- KTe in Pbam, on the lattice of RbTe: HISS+SOC calculated min. direct gap 1.735 eV
- Ba2BN2I in R-3m, no. 166: SG4 calculated min. direct gap 3.147 eV
- rock-salt GaN in Fm-3m, no. 225, +1.5% equibiaxial strain in (110): TM calculated min. direct gap 2.317 eV; vs expt.: unstrained GaN (P63mc): band gap 3.3 eV (0 K, direct)
- SnPb4SeTe4 in C2/m: HSE06 calculated min. direct gap 0.806 eV
- Al2GaN3 in P3m1, no. 156, +2% equibiaxial strain in (0001): MS-PBEl calculated min. direct gap 2.974 eV; vs expt.: Al2GaN3 (alloy, P63mc): band gap 4.87 eV (film, optical transmittance and reflectance)
- AlGa2N3 in I-4m2, no. 119, -1.5% equibiaxial strain in (110): MS2 calculated min. direct gap 2.450 eV; vs expt.: AlGa2N3 (alloy, P63mc): band gap 4.09 eV (film, photoluminescence peak)
- BaLi2O2 in P-3m1, no. 164: B3PW91 calculated min. direct gap 5.122 eV
- Zn2PbSnSeTe3 in Pm, no. 6, same cell size and shape as SnPbCd2SeTe3: r2SCAN50+SOC calculated min. direct gap 2.550 eV
- SiGe in Amm2, no. 38, shear strain of +4.5% between the [100] and [001] directions: PBEsol (remark: doubtful: the gap is so narrow that the bands may be crossed or inverted) calculated min. direct gap 0.329 eV
- AlKSbH in R3m, no. 160, +1% equibiaxial strain in (0001): HSE06 calculated min. direct gap 2.532 eV
- VTl3O4 in Imm2, no. 44: r2SCAN calculated min. direct gap 2.887 eV
- AlBAs2 in R3m, no. 160, +1% equibiaxial strain in (0001): PBEsol0 calculated min. direct gap 1.830 eV